compound  space group  case  expt.  theory  theoretical VBM–CBM gap [eV]
InY2AlN4  P3m1  +1% biaxial strain in the (0001) plane, other dimensions held  -  SCAN  1.39
SrSi6N8  Imm2  [001], [100] shear strain component = +4.5%  unstrained SrSi6N8 (Imm2): band gap = 3.6 eV (powder, diffuse reflectance edge)  PBE0@PBE  5.10
3C-carborundum  F-43m  (001) in-plane biaxial strain of -0.5%  unstrained SiC (β (cubic, diamond-type), F-43m): band gap = 2.2 eV  GGA-PBE  1.31
ZnHgSeTe  P3m1  lattice parameters set to CdHgSeTe values  -  WC  0.00
Pb2In2O5  Ima2  -  -  r²SCAN  1.68
MgZn3S4  Cm  -  Zn0.75Mg0.25S (alloy, P63mc): band gap = 3.95 eV (film, 300 K, optical transmission)  HSE06@PBE  3.36
Zn3SSe2  Imm2  -  -  PBE0@PBE  3.33
Ge2SnTiO6  P4/mmm  -  -  HSE  2.71
W2MoO9  Cmmm  -1.2% [010] uniaxial strain  -  HSE06@PBE  1.87
RbYCr2O6  P4/mmm  uniaxial [100] strain of -3.6%, laterally clamped  -  RPBE  0.00
NbRe3S6Se2  P3m1  -  -  r2SCAN+D3(BJ)-ATM  0.00
Ge3Si  P-4m2  uniaxial [100] strain of +1.5%, laterally clamped  -  DFT-LDA  0.00